DFT results

Compound; Space group; System; Functional; V/N [Å^3/atom]; experiment
θ-Al2O3; C2/m; +1.6% biaxial strain in the (001) plane; rigid-ion Morse (force field); 9.1; unstrained Al2O3 (C2/m): volume = 9.37 Å³/atom (diffraction)
Ag2H2PCl; Pm; +0.5% biaxial strain in the (100) plane; PBE+D3(BJ); 17.5; -